{"formula": "lutetium(III) oxide (Lu2O3)", "sg": "#63", "xc": "r2SCAN", "electron effective mass m* [mₑ]": 0.65}
{"formula": "Ge1 Pd1 S1", "sg": "#29", "case": "+1.5% (010) biaxial strain", "xc": "PET-MAD-S 1.6 (machine-learned potential)", "ΔE vs. the undeformed cell [meV atom⁻¹]": 5.578, "average in-plane stress (tensile positive) [GPa]": 3.321}
{"formula": "Nb1 Pd1 Ta1 Te6", "sg": "#8", "xc": "HSE06", "remark": "doubtful: it includes the strain energy of another functional's geometry", "E_form [eV per atom]": -0.50}
{"formula": "Pt1 Te4 Ti1", "sg": "#10", "case": "at 6 gigapascals", "xc": "rev-vdW-DF2", "average volume per atom [Å³ per atom]": 24.0}
{"formula": "Co1 Hf3 Sb2 Ti3", "sg": "#189", "xc": "PET-OMat-S (machine-learned potential)", "lowest zone-center optical phonon frequency (negative if imaginary) [cm⁻¹]": 83.63}
{"formula": "Bi2 O6 Ru1", "sg": "#12", "case": "+0.8% (100) biaxial strain", "xc": "r2SCAN", "a [Å]": 15.78, "b-axis length [Å]": 3.816, "c-axis lattice parameter [Å]": 8.120, "mass per unit volume [g/cm³]": 8.553, "mean nearest-neighbour distance [Å]": 2.052, "shortest center-to-vertex distance in the Bi coordination polyhedron [Å]": 2.304}
{"formula": "Sc4N2Te3", "sg": "Pnma", "case": "+3% uniaxial strain along [100], other dimensions held", "xc": "HSE06", "calculated bandgap energy [eV]": 1.66}
{"formula": "Si8 W1", "sg": "#139", "xc": "PBEsol", "remark": "without LO-TO splitting", "ω_max(Γ) [cm⁻¹]": 347}
{"formula": "Au3 In5 Ni3 Pd1", "sg": "#156", "xc": "PBEsol", "average volume per atom [Å³ per atom]": 18.7}
{"formula": "As1 Ca2 Cs2 Sb1", "sg": "#99", "xc": "SevenNet-0 (machine-learned potential)", "remark": "doubtful: it relaxed to a cell whose proportions differ from the given one's by over 8%", "lowest zone-center optical phonon frequency (negative if imaginary) [cm⁻¹]": 35.99}
{"formula": "Au1 Ni1 P1", "sg": "#129", "xc": "r2SCAN", "remark": "doubtful: the cell is unstable against strain in DFT", "elastic stiffness c11 [GPa]": 146.5, "elastic stiffness c12 [GPa]": 114.4, "elastic stiffness c13 [GPa]": 124.2, "elastic stiffness c33 [GPa]": 221.8, "elastic stiffness c44 [GPa]": -35.63}
{"formula": "BiNbO4", "sg": "I41/a", "xc": "HSE06", "remark": "doubtful: two programs disagree under PBEsol", "E_form [eV per atom]": -2.18}
{"formula": "zinc metatitanate (ZnTiO3)", "sg": "#155", "xc": "r2SCAN", "energy difference ΔE with respect to the R-3 arrangement having 25% dissimilar-atom pairs [meV atom⁻¹]": 47.78}
{"formula": "Rh1 Sc5 Zn4", "sg": "#123", "xc": "SevenNet-l3i5 (machine-learned potential)", "remark": "without LO-TO splitting", "ω_max(Γ) [cm⁻¹]": 248}
{"formula": "Ga2 Rh2 Sr1", "sg": "#70", "xc": "LDA", "remark": "doubtful: it includes the strain energy of another functional's geometry", "E_form [eV per atom]": -0.69}
{"formula": "strontium dibromide (SrBr2)", "sg": "#194", "xc": "HSE06", "mass per unit volume [g/cm³]": 4.487, "mean nearest-neighbour distance [Å]": 3.241, "a [Å]": 5.307, "c-axis lattice parameter [Å]": 7.508, "mean first-shell distance at the Br site [Å]": 3.519, "measured": "SrBr2 (P4/n): density 4216 kg/m³ (297 K)"}
{"formula": "C28H12F4N4O2S2", "sg": "#2", "case": "at 4 gigapascals", "xc": "r2SCAN+D3(BJ)", "maximum first-shell N–neighbour separation r_max [Å]": 1.156, "change in cell volume [%]": -15.01}
{"formula": "Mo2 Se1 Te7 W2", "sg": "#156", "case": "uniaxial strain ∥ [1-100]: -1%", "xc": "rev-vdW-DF2", "average volume per atom [Å³ per atom]": 24.6}
{"formula": "Ga3 In2 P5", "sg": "#44", "case": "+1.6% biaxial strain in (100), no Poisson relaxation", "xc": "HSE06", "calculated minimum vertical band gap [eV]": 1.612, "directionally averaged hole effective mass (harmonic mean) [mₑ]": 0.232, "ΔE vs. the undeformed cell [meV atom⁻¹]": 6.776, "average in-plane stress (tensile positive) [GPa]": 2.927, "measured": "Ga0.6In0.4P (alloy, F-43m): optical gap 1.85 eV (approximate, 3.5-4 nm film made by ion implantation on GaP(111), optical absorption)"}
{"formula": "Cl3 Cs1 K2", "sg": "#164", "xc": "HSE06", "elastic stiffness c33 [GPa]": 22.62, "elastic stiffness c44 [GPa]": 11.71, "Poisson's ratio from the Hill-averaged bulk and shear moduli": 0.270, "polycrystalline longitudinal elastic wave velocity vl [km s⁻¹]": 3.252, "polycrystalline transverse sound velocity [km s⁻¹]": 1.826, "Debye temperature derived from elastic moduli [K]": 184.0}
{"formula": "dicobalt boride (Co2B)", "sg": "#140", "case": "at 7.5 gigapascals", "xc": "r2SCAN", "change in cell volume [%]": -2.525}
{"formula": "Cr1 Fe2 Rh1", "sg": "#139", "xc": "LDA", "remark": "doubtful: it includes the strain energy of another functional's geometry", "E_form [eV per atom]": 0.01}
{"formula": "Mo2VReTe8", "sg": "Imm2", "case": "+2% biaxial strain in the (010) plane", "xc": "r2SCAN+rVV10", "maximum first-shell Re–neighbour separation r_max [Å]": 2.708, "εzz (z normal to the (010) plane) [%]": -1.084}
{"formula": "In1 Sb4 Te7", "sg": "#164", "case": "+1.6% biaxial strain in (0001), no Poisson relaxation", "xc": "r2SCAN+D3(BJ)", "mean nearest-neighbour distance [Å]": 3.053, "shortest center-to-vertex distance in the Te coordination polyhedron [Å]": 3.018, "maximum first-shell Te–neighbour separation r_max [Å]": 3.195}
{"formula": "Al5PAs3Sb", "sg": "C222", "case": "C2 order with 40% unlike pairs", "xc": "HSE06", "mass per unit volume [g/cm³]": 3.607, "mean nearest-neighbour distance [Å]": 2.464, "a [Å]": 5.738, "b-axis length [Å]": 28.67, "c-axis lattice parameter [Å]": 5.737}
{"formula": "cubic BaPbO3", "sg": "Pm-3m", "xc": "r2SCAN", "average volume per atom [Å³ per atom]": 15.9, "measured": "BaPbO3 (C2/m): volume 15.47 Å³/atom (diffraction)"}
{"formula": "Ge4 Mo1 Nb4 Ta1 Zr2", "sg": "#107", "xc": "N12", "average volume per atom [Å³ per atom]": 17.2}
{"formula": "Fe2 Ga2 Zr1", "sg": "#139", "xc": "LDA", "electronic DOS in a window of about ±0.2 eV centered on the Fermi energy [states/eV per atom]": 0.664, "spin polarization near EF [%]": 9.89, "maximum local spin moment [μB]": 2.233}
{"formula": "Ag1 Cu2 Pt1", "sg": "#25", "xc": "LDA", "remark": "doubtful: it includes the strain energy of another functional's geometry", "E_form [eV per atom]": 0.05}
{"formula": "rhombohedral perovskite BiAlO3", "case": "uniaxial strain ∥ [11-20]: +2.4%", "xc": "PBEsol", "ΔE vs. the undeformed cell [meV atom⁻¹]": 4.193, "uniaxial stress σ (positive in tension) [GPa]": 5.331}
{"formula": "C8H8N2O2", "sg": "#15", "case": "at 4.5 gigapascals", "xc": "HISS", "electron effective mass m* [mₑ]": 1.20}
{"formula": "Ir1 Pt12 Rh2", "sg": "#87", "xc": "r2SCAN", "a [Å]": 6.204, "c-axis lattice parameter [Å]": 11.74, "mass per unit volume [g/cm³]": 20.14, "mean nearest-neighbour distance [Å]": 2.757, "shortest center-to-vertex distance in the Pt coordination polyhedron [Å]": 2.756, "maximum first-shell Pt–neighbour separation r_max [Å]": 2.820}